At the derived from AMSET without the carriers' screening of phonons (r2SCAN's bands fitted to HSE06's, with spin-orbit coupling), and from the phonons' Boltzmann equation (r2SCAN) level, Bi$_2$La$_4$O$_9$ (P1) shows a maximum n-type thermoelectric figure of merit at 900 K (κ$_L$ scaled from 300 K) of 0.102.

According to G0W0 from HSE06 with spin-orbit coupling, BiBaSe$_2$F (P4/nmm) (start: HSE06) has a class margin from G₀W₀ quasiparticle energies of 3.62 eV and an E$_{inv}$ (G0W0, negative for inverted bands) of 3.62 eV.

According to HSE06+D3, orthorhombic-I HfO2 (Pbca) has a mean atomic volume of 10.8 Å³ per atom. Experiment gives it a volume of 11.04 Å³/atom (diffraction).

According to r2SCAN's bands fitted to HSE06's (with spin-orbit coupling), Cu$_2$SiTe$_3$ (Cc) (temperature: 600, bands: hse06, carriers: holes, doping: 19) has a HSE06+SOC band gap of the bands used of 0.68 eV.

At the r2SCAN+rVV10 level, Sn$_2$Pt$_2$Mg (P$\bar{3}$m1) shows a mean atomic volume of 19.7 Å³ per atom.

According to r2SCAN, Zn$_{10}$LaCa (P6/mmm) (spin-orbit: if heavy) has a minimum over directions of the phonon-limited resistivity ρ at room temperature (r2SCAN, with SOC correction if any) of 14.12 μΩ-cm, a resistivity anisotropy ρ$_{max}$/ρ$_{min}$ (r2SCAN, with any spin-orbit correction) of 1.64, a phonon contribution to the resistivity at 77 K from Ziman's formula with the r2SCAN functional and any spin-orbit coupling (SOC) correction of 3.59 μΩ-cm, a temperature coefficient of the phonon-limited resistivity at room temperature (r2SCAN, with any spin-orbit correction) of 0.350 % per K, a Drude relaxation time at room temperature (r2SCAN, with any spin-orbit correction) of 9.8 fs and an unscreened free-carrier plasma energy (r2SCAN meta-GGA, any SOC correction included) of 5.11 eV.

According to r2SCAN, La3V2N6 (I4/mmm) has a formation energy of -1.54 eV/atom.

At the Boltzmann equation in the hybrid HSE06 level, UNiSr$_2$O$_6$ (P2$_1$/c) (remark: without scattering by spins) shows a lattice thermal conductivity anisotropy ratio κ$_{max}$/κ$_{min}$ at room temperature (BTE, HSE06) of 1.12, a LTC in the most thermally resistive direction at room temperature from the phonon Boltzmann equation at the HSE06 level of 2.89 W/mK and a κ$_l$,avg (HSE06, T = 300 K) of 3.05 W/mK.

According to HSE06 with spin-orbit coupling where it matters, at 300 K, GaZnAsS (R3m) has an electron density-of-states effective mass (HSE06) of 0.14 m0.

According to r2SCAN, Au$_6$Sr$_2$Ge$_3$ (P$\bar{6}$2m) has a formation energy of -0.48 eV/atom.

At the G0W0 with spin-orbit coupling level, SnMgAsP (I2$_1$2$_1$2$_1$) shows a calculated band-gap energy of 1.79 eV.

According to HSE06, TiMgF$_6$ (R$\bar{3}$) has a calculated band-gap energy of 7.16 eV.